Calculated properties

We ran r2SCAN+rVV10 on the La4Zn3Bi8(1 0 1) surface (space group I-42m, #121) and found that its work function is 3.79 eV. When BaPt(PO4)2 (space group C2/m, #12) is calculated with r2SCAN+rVV10, the bulk modulus is 78 GPa. When ordered In0.125Ga0.875N (space group Cm, #8) is calculated with r²SCAN, the theoretical band gap is 1.84 eV. When the v_S^0 defect in 1T-platinum disulphide is calculated with r²SCAN, the change of the net moment by a vacancy is 0.00 μB. When YNiAl4Ge2 (space group R-3m) is calculated with PBEsol, the shear modulus is 59 GPa and the Young's modulus is 146 GPa. We ran r²SCAN on TiMoN2 (space group P6_3/mmc, #194) and found that its formation energy is -1.12 eV/atom. When the Ca2Pd3Cu(02-21) surface (space group R-3m, #166) is calculated with r²SCAN, the work function is 3.42 eV. When the η-Ta2N3(1 0 1) surface is calculated with PBEsol, the surface energy is 1.93 J/m2. When LiPdSn2 (space group Fm-3m, #225) is calculated with r2SCAN+rVV10, the bulk modulus is 82 GPa. We ran r²SCAN on Pt5ZnSi (space group P4/mmm) and found that its formation energy is -0.52 eV/atom. When the Co_i defect in Ag3InGa2Se6 (space group I-4, #82) is calculated with the study of a defect (r2SCAN+rVV10, against HSE06's band edges), the defect's formation energy in mid-gap, under the growth that favours it is 1.47 eV and the interstitial's formation energy in mid-gap, from its element is 1.44 eV. When a dilute Rh impurity in Hf3Co (space group Cmcm, #63) is calculated with r²SCAN, the heat of solution of Rh is -1.84 eV, the heat of solution of Rh at saturation is 0.07 eV and the change of volume by one atom of Rh is 4.1 Å³. When Mg2Ga2Ti2O9 (space group Cc, #9) (no spin) is calculated with r2SCAN+U, the volume is 10.0 Å³/atom. When the LiNi6Ga6(11-22) surface (space group P6/mmm, #191) (no spin) is calculated with r²SCAN, the work function is 4.15 eV. When the Rh2HfGa(2 1 3) surface (space group I4/mmm, #139) is calculated with r²SCAN, the surface energy is 2.10 J/m2. We ran r²SCAN on the (10-12) surface of BaRu2O6 (space group P-31m) and found that its surface energy is 0.77 J/m2. When the Zr5Sn3S(10-10) surface (space group P6_3/mcm, #193) is calculated with r²SCAN, the surface energy is 1.67 J/m2. When Hf2TiN2 (space group P6_3mc, #186) is calculated with r²SCAN, the density is 11.11 g/cm³, the energy above competing phases is 116 meV/atom, the cohesive energy is 6.92 eV/atom and the states at Fermi level is 0.33 per eV per atom. We ran r²SCAN on CuAlSnS4 (space group Imma) and found that its net magnetic moment is 0.00 μB/atom. We ran r2SCAN+rVV10 on beta-GeSe2 (space group P21/c) and found that its bulk modulus is 14 GPa. When BaBi2O6 (space group P-31m, #162) is calculated with r2SCAN, at 0 K, by one route, the spontaneous polarisation is 0 μC/cm². When the Mg3Pd7As4(0 1 0) surface (space group C2/m, #12) is calculated with r²SCAN, the work function is 4.37 eV. When Y2GaSi (space group Amm2, #38) is calculated with r²SCAN, the shear modulus is 62 GPa and the Young's modulus is 149 GPa. We ran r²SCAN on LaTi7Ta8C16 (space group P-1) and found that its formation energy is -0.71 eV/atom. We ran r²SCAN on Li4IrO4 (space group I4/m, #87) and found that its formation energy is -1.68 eV/atom. We ran HSE06 with spin-orbit coupling where it matters, over all directions on ScInN2 (space group Pna21) and found that its mean electron effective mass is 0.46 m_e. We ran r²SCAN on Li2In2SiSe6 (space group Cc, #9) and found that its theoretical band gap is 1.99 eV. As measured, Li2In2SiSe6 (Cc) has an optical gap of 2.54 eV (at an unstated temperature). We ran r2SCAN+rVV10 on FeSn23Ge8Te32 (space group Cm, #8) and found that its bulk modulus is 37 GPa. We ran HSE06 on ordered Mg0.25Cd0.5Zn0.25Te (space group I-4, #82) (carriers: electrons) and found that its least vertical distance from the electrons' band to the next, near its edge, in HSE06, up to 5 eV is 1.20 eV. We ran r²SCAN on Sr5Ga2As6 (space group Pbam, #55) and found that its volume is 27.3 Å³/atom. When Li16MgFe8B7O32 (space group P1, #1) is calculated with HSE06, the formation energy is -2.13 eV/atom. When Ba4Bi2O (space group I4/mmm, #139) is calculated with r2SCAN+rVV10, the density is 6.33 g/cm³, the energy above competing phases is -56 meV/atom and the cohesive energy is 4.13 eV/atom.